{"formula": "ordered InAs₀.₇₅Sb₀.₂₅", "sg": "Amm2", "xc": "PET-OMat-S (machine-learned potential)", "formation energy [eV per atom]": -0.19}
{"formula": "ordered Cs₀.₅Na₀.₅Cl", "sg": "R-3m", "case": "(0001)-plane biaxial strain: +3%, cell clamped out of plane", "xc": "PBE", "calculated smallest direct gap [eV]": 4.456}
{"formula": "CoPtNi₂Si₄", "sg": "Pm", "xc": "r²SCAN", "formation energy [eV per atom]": -0.52}
{"formula": "Ba2Sr2MoRuO8", "sg": "Amm2", "case": "-2% biaxial strain in the (001) plane", "xc": "SevenNet-l3i5 (machine-learned potential)", "energy relative to the unstrained cell [meV/atom]": 9.258, "mean in-plane stress, positive in tension [GPa]": -5.009}
{"formula": "In₃PAs₂", "sg": "P3m1", "xc": "PET-MAD-S 1.6 (machine-learned potential)", "formation energy [eV per atom]": -0.37}
{"formula": "BaMg₂Sb₂", "sg": "Cmc2₁", "xc": "PET-OMat-S (machine-learned potential)", "volume [Å³ per atom]": 31.6, "measured": "BaMg2Sb2 (P-3m1): volume 31.92 Å³/atom (diffraction)"}
{"formula": "FeCo₂Ni", "sg": "P-6m2", "xc": "PBE", "density of states within about 0.2 eV of the Fermi level [states/eV per atom]": 1.092, "mean Fermi velocity [10⁵ m/s]": 2.528, "spin polarisation near the Fermi level [%]": -67.87, "largest spin moment on one atom [μB]": 2.440}
{"formula": "ZrTa₂Si₆", "sg": "C222", "case": "under biaxial strain of -0.8% in the (010) plane", "xc": "PBE", "volume [Å³ per atom]": 15.1}
{"formula": "ordered AlSb₀.₂₅As₀.₇₅", "sg": "Amm2", "xc": "r²SCAN", "hole mass (harmonic mean over directions) [m_e]": 0.246}
{"formula": "WAs2", "sg": "I4/mmm", "xc": "PBEsol", "density [g/cm³]": 10.44, "mean distance to the nearest neighbour [Å]": 2.653, "lattice constant a [Å]": 3.093, "lattice constant c [Å]": 11.09, "mean distance from the As site to its 10 nearest neighbours [Å]": 2.934}
{"formula": "Ni4GeSi3", "sg": "R3", "case": "-1% biaxial strain in the (0001) plane", "xc": "PBE", "strain normal to the (0001) plane [%]": 1.129}
{"formula": "VMo₃P₄", "sg": "Pmm2", "xc": "PBE", "lattice constant a [Å]": 3.214, "lattice constant b [Å]": 6.371, "lattice constant c [Å]": 5.572, "density [g/cm³]": 6.734, "mean distance to the nearest neighbour [Å]": 2.429}